Formula & Space group & System & Functional & Remark & Result & expt. \\
\hline
ScPd2Ga & P63/mmc & - & r2SCAN+D3(BJ)-ATM & - & mean atomic volume 17 Å3/atom & ScPd2Ga (Fm-3m): volume 15.97 Å³/atom (diffraction) \\
rock-salt strontium monoxide & Fm$\bar{3}$m, No. 225 & under uniaxial strain of -1.6% in the [111] direction & r2SCAN+D4 & - & strain-induced change in total energy 1.873 meV atom⁻¹; uniaxial tensile stress (negative in compression) -2.164 GPa & - \\
RbSnH & P21/m & on the lattice of KSnH & DFT-PBEsol & without LO-TO splitting & highest Γ-point phonon frequency 1508 1/cm & - \\
InTlAl$_3$Sb$_5$ & Imm2, No. 44 & - & DFT-PBEsol & - & compression modulus 48 GPa & - \\
tin ditelluride & R$\bar{3}$m, No. 166 & at the lattice parameters of TiTe$_2$ & HSE12 & - & electronic density of states near the Fermi level (within about 0.2 eV) 0.469 states/eV per atom; mean carrier speed at the Fermi energy 7.561 10⁵ m/s & - \\
YWN$_3$ & P2$_1$/m, No. 11 & - & PET-OMAD-S (machine-learned potential) & without LO-TO splitting & highest Γ-point phonon frequency 938 1/cm & - \\
Ti$_2$VMoN$_2$ & Imm2, No. 44 & under uniaxial strain of -1% in the [001] direction & DFT-HSE06 & - & mean atomic volume 12 Å3/atom & - \\
In2Al2NP3 & Pmm2 & -3% uniaxial strain along [010] & r2SCAN+SOC & - & mean atomic volume 20 Å3/atom & - \\
Hg$_2$SiSeS$_3$ & P1, No. 1 & - & DFT-PBEsol & - & lowest zone-center optical phonon frequency (negative if imaginary) 37.15 1/cm & - \\
TlYTe$_2$ & R3m, No. 160 & - & DFT-PBEsol & - & lowest zone-center optical phonon frequency (negative if imaginary) 47.34 1/cm; average ε$_∞$ 11.00; n$_∞$ (orientational average) 3.317 & - \\
elemental chlorine & Cmce, No. 64 & - & HSE06+D3 & - & calculated smallest valence-to-conduction band gap at the same k-point 4.358 eV & - \\
TiNbRu$_2$ & P4/mmm, No. 123 & shear strain of +3.6% between the [100] and [001] directions & DFT-r2SCAN & - & average nearest-neighbour interatomic distance 2.652 Å; min. Ru–1NN distance 2.652 Å; longest center-to-vertex distance in the Ru coordination polyhedron 2.743 Å & - \\
HfTa$_2$Pt$_2$S$_{10}$ & C2/m, No. 12 & under biaxial strain of +0.75% in the (100) plane & r2SCAN+D3(BJ) & - & mean atomic volume 20 Å3/atom & - \\
YCo$_2$Ge$_2$ & Fmmm, No. 69 & - & PBEsol+DMFT & - & maximum long-time d-shell magnetic moment in the paramagnetic phase 0.205 μB; largest instantaneous d-shell magnetic moment 1.413 μB; quasi-particle mass in units of the bare band mass 1.341 & - \\
Rb3TeF & Pm-3m & +3% biaxial strain in the (001) plane & DFT-HSE06 & without LO-TO splitting & highest Γ-point phonon frequency 194 1/cm & - \\
In$_5$Sb$_3$S$_3$ & Pmm2, No. 25 & - & DFT-r2SCAN & - & calculated smallest valence-to-conduction band gap at the same k-point 0.173 eV & - \\
SnCd$_4$SeTe$_4$ & R3m, No. 160 & - & DFT-PBEsol & - & mean atomic volume 35 Å3/atom & - \\
hexagonal MnCoGe & P6$_3$/mmc, No. 194 & uniaxial strain ∥ [11$\bar{2}$0]: +3%, transverse dimensions constant & DFT-PBEsol & without LO-TO splitting & highest Γ-point phonon frequency 283 1/cm & - \\
rock-salt caesium fluoride & Fm$\bar{3}$m, No. 225 & under uniaxial strain of +0.8% in the [001] direction & rSCAN & - & calculated smallest valence-to-conduction band gap at the same k-point 6.174 eV & - \\
BaSr$_2$SiO$_5$ & Fmmm, No. 69 & - & rigid-ion Morse (force field) & - & mean atomic volume 16 Å3/atom & - \\
Lu$_3$Cu$_2$AgO$_6$ & C2/m, No. 12 & - & HSE06+BSE & doubtful & ground-state direct-exciton binding energy 0.546 eV; refractive index at λ = 589 nm from the Bethe–Salpeter equation 2.325 & - \\
Cu$_2$MoBr$_6$ & R$\bar{3}$, No. 148 & under biaxial strain of -2.4% in the (0001) plane & PBEsol+SOC & - & electronic density of states near the Fermi level (within about 0.2 eV) 0.471 states/eV per atom; largest local spin magnetic moment μ$_{spin}$ 1.786 μB; maximum absolute m$_{orb}$ over all atomic sites 0.060 μB & - \\
B19 TiNi & Pmma & - & DFT-HSE06 & - & mean atomic volume 13 Å3/atom & TiNi (P21/m): volume 13.68 Å³/atom (diffraction) \\
RuRh$_4$Ti$_5$ & P4/mmm, No. 123 & - & DFT-PBEsol & - & mean atomic volume 14 Å3/atom & - \\